First-principles data

Hf2CS MAX phase was studied in r2SCAN, where its cell volume per atom equals 15 Å³ per atom.
Ca2PbSi3O9 (P-1) was studied in r2SCAN, where its cell volume per atom equals 13 Å³ per atom. Experiment gives it a volume of 13.24 Å³/atom (diffraction).
MgCr2Nb2S8 (Imm2) was studied in r2SCAN, where its cell volume per atom equals 20 Å³ per atom.
Within r2SCAN, Zr6Co16Zn7 (Fm-3m) is found to have a cell volume per atom of 14 Å³ per atom.
Within r2SCAN+D4, hexagonal GeSb4Te7 (P-3m1) is found to have a cell volume per atom of 32 Å³ per atom.
Ag2GaAlTe4 (I-4) was studied in r2SCAN+rVV10, where its cell volume per atom equals 30 Å³ per atom.
AcIr2Ge2 (P4/nmm) was studied in r2SCAN, where its cell volume per atom equals 19 Å³ per atom.
Within r2SCAN, CdZnTeS (R3m) is found to have a cell volume per atom of 27 Å³ per atom.
Within r2SCAN, MgAg6Sn (P4/mmm) is found to have a cell volume per atom of 18 Å³ per atom.
Within r2SCAN, MoSi2-type HfPd2 is found to have a cell volume per atom of 17 Å³ per atom.
Y3P2Se (C2/m) was studied in r2SCAN, where its cell volume per atom equals 23 Å³ per atom.
MgCd4S5 (I-4) was studied in r2SCAN+rVV10, where its cell volume per atom equals 24 Å³ per atom.
HfMn (Fd-3m) was studied in r2SCAN, where its cell volume per atom equals 18 Å³ per atom.
Li2SiS3 (Cmc21) was studied in HSE06+D3, where its cell volume per atom equals 18 Å³ per atom.
Within r2SCAN, RuZn3 (I4/mmm) (treated as non-magnetic) is found to have a cell volume per atom of 13 Å³ per atom. Experimentally, RuZn3 (I4/mmm) has a volume of 13.80 Å³/atom (293 K, diffraction).
rhombohedral NdOF (R-3m) was studied in rev-vdW-DF2, where its cell volume per atom equals 15 Å³ per atom. Experimentally, it has a volume of 14.74 Å³/atom (diffraction).
Within r2SCAN, Ta3WB4 (Amm2) is found to have a cell volume per atom of 11 Å³ per atom.
Within r2SCAN+rVV10, Mg3Bi2O (Cmcm) is found to have a cell volume per atom of 21 Å³ per atom.
Within r2SCAN, SmPtSn (P-62m) is found to have a cell volume per atom of 22 Å³ per atom.
Within r2SCAN, Sr4SeS3 (C2/m) is found to have a cell volume per atom of 28 Å³ per atom.
ErFe2Ge2 (I4/mmm) was studied in r2SCAN, where its cell volume per atom equals 16 Å³ per atom.
rhombohedral LaCoO3 was studied in r2SCAN+U, where its cell volume per atom equals 11 Å³ per atom. As measured, LaCoO3 (Pm-3m) has a volume of 11.15 Å³/atom (diffraction).
Within r2SCAN+rVV10, calcite (CaCO3) is found to have a cell volume per atom of 12 Å³ per atom. In experiments on CaCO3 (R-3c), the volume is 12.24 Å³/atom (diffraction).
Within r2SCAN+rVV10, In4SnSe8 (P-4) is found to have a cell volume per atom of 29 Å³ per atom.
Cu3TeS2 (C2/m) was studied in HSE06, where its cell volume per atom equals 20 Å³ per atom.
HgGa2Se3 (Pmma) was studied in r2SCAN, where its cell volume per atom equals 27 Å³ per atom.
Within r2SCAN, Nd3AgGeSe7 (P6_3) is found to have a cell volume per atom of 25 Å³ per atom.
Within r2SCAN, Mn3V2O8 (Cmce) is found to have a cell volume per atom of 12 Å³ per atom. As measured, it has a volume of 11.96 Å³/atom (153 K, diffraction).
Within r2SCAN, Sr2Au5Zn5 (Pmmm) is found to have a cell volume per atom of 20 Å³ per atom.
Ag2BeGeS4 (I-4) was studied in r2SCAN, where its cell volume per atom equals 20 Å³ per atom.
Sn2Sb2Te5 (P-3m1) was studied in r2SCAN+rVV10, where its cell volume per atom equals 32 Å³ per atom.
Within r2SCAN, BaHf(BO3)2 (R-3c) is found to have a cell volume per atom of 13 Å³ per atom. Experimentally, BaHf(BO3)2 (R3c) has a volume of 13.00 Å³/atom (295 K, diffraction).